Calculated properties

orthorhombic Cr2NiB2 (space group Immm, #71), (010) slab, t_film = 10.8 Å; TM; work function: 5.37 eV
tetragonal InP (space group P42/mnm, #136), (001) slab, t_film = 10.4 Å; WC; electron affinity (EA): 4.37 eV [measured: InP (cubic, F-43m): electron affinity = 4.4 eV]
VNi2Te3 (space group P21/m), neutral V interstitial, 24-atom cell; LDA; density of states N(E) averaged over approximately E_F ± 0.4 eV: 0.736 states/eV per atom; total spin magnetic moment of the cell: 0.002 μ_B; maximum local spin moment: 0.002 μ_B
trigonal NbS (space group P-3m1, #164), zirconium incorporated on the niobium sublattice, 1/18 substitution; GFN1-xTB (tight binding); density of states N(E) averaged over approximately E_F ± 0.4 eV: 1.707 states/eV per atom
NbW4Mo5 (space group P4/mmm), (110) surface, 8.9 Å film; HSE06; calculated band gap: 0.00 eV
tetragonal LaMnRuP2 (space group I-4m2, #119), neutral lanthanum monovacancy, 25-atom simulation cell, with respect to the elemental phases; HSE06 (remark: doubtful: it includes the strain energy of another functional's geometry); defect formation enthalpy ΔH_f: 4.68 eV
orthorhombic BaZn5 (space group Cmcm, #63); HSE06; density of states N(E) averaged over approximately E_F ± 0.4 eV: 0.342 states/eV per atom
orthorhombic Zr3GaN (space group Cmcm, #63), (110) slab, t_film = 12.9 Å; vdW-DF3-opt2; density of states N(E) averaged over approximately E_F ± 0.2 eV: 0.794 states/eV per atom
palmierite-type Ba3Nb2O8 (space group R-3m, #166), germanium incorporated on the oxygen sublattice (2-fold site), 1/32 substitution; r²SCAN; calculated highest occupied to lowest unoccupied eigenvalue gap: 1.406 eV
monoclinic Hf2VTe6 (space group C2/m, #12); rVV10 (remark: without LO-TO splitting); highest-frequency Γ mode without LO–TO splitting: 208 cm-1
monoclinic Ga2S3 (space group Cc, #9), germanium incorporated on the gallium sublattice (site 2 of 2), 1/12 substitution; HSE06 (remark: doubtful: a missing or small moment may come from starting with too little spin, or none); calculated widest band gap in the vicinity of the Fermi level: 1.448 eV; calculated highest occupied to lowest unoccupied eigenvalue gap: 0.000 eV [measured: undoped Ga2S3 (monoclinic, Cc): band gap = 3.05 eV (single crystal, 300 K, thermoreflectance)]
triclinic ordered Bi2S0.5Te2.5 (space group P1, #1), germanium incorporated on the bismuth sublattice (site 4 of 4), 1/12 substitution; rVV10 (remark: doubtful); energy of substitution: 0.54 eV
tetragonal BaHAt (space group P4/nmm, #129), (100) slab, t_film = 9.4 Å; r²SCAN; VBM depth below vacuum: 4.79 eV
monoclinic KNaTl2O2 (space group Cm, #8); WC; hole conductivity effective mass (directional harmonic mean): 1.570 mₑ
rhombohedral Ca4Pd2Au (space group R-3m, #166); vdW-DF3-opt1; density of states N(E) averaged over approximately E_F ± 0.2 eV: 0.447 states/eV per atom
Mg3Y3PdAuCu (space group P3), neutral Y vacancy, 27-atom cell; r2SCAN+SOC (remark: doubtful: the average over energy may be far from the value at the Fermi level itself, and can even change the other way); density of states N(E) averaged over approximately E_F ± 0.4 eV: 0.697 states/eV per atom
monoclinic Ba2Nb2O7 (space group C2/m, #12), (110) slab, t_film = 12.4 Å; GGA-PBEsol; electron affinity (EA): 2.03 eV
orthorhombic CsPbIBr2 (space group Cmc21, #36); PET-OMAD-S (machine-learned potential); heat of formation: -1.32 eV per atom
CuAlSeTe (space group Cc), (010) surface, 12.2 Å film; HSE06; VBM depth below vacuum: 5.85 eV
monoclinic Ba4AgGe (space group C2/c, #15), neutral interstitial carbon atom, 24-atom simulation cell, with respect to the elemental phases; r²SCAN (remark: doubtful: it includes the strain energy of another functional's geometry); defect formation enthalpy ΔH_f: 1.22 eV
cubic V2MoMn (space group Fm-3m, #225), (110) slab, t_film = 6.2 Å; PBEsol+SOC; surface formation energy: 3.24 J/m2
Rb2NiSb2, (100)-oriented slab, ~7 Å thick, indexed on the ordered crystal's axes, outermost Sb replaced by P; HSE12; VBM depth below vacuum: 2.53 eV
orthorhombic Cu4Bi4Hf2O8Se3S (space group Amm2, #38); r²SCAN; average electron effective mass: 0.23 mₑ
tetragonal Sr2Pt4PdGa3 (space group P-4m2, #115), neutral strontium monovacancy, 30 atoms per supercell; r²SCAN; average nearest-neighbor outward relaxation at the defect site: -0.050 Å; largest host-atom relaxation distance: 0.334 Å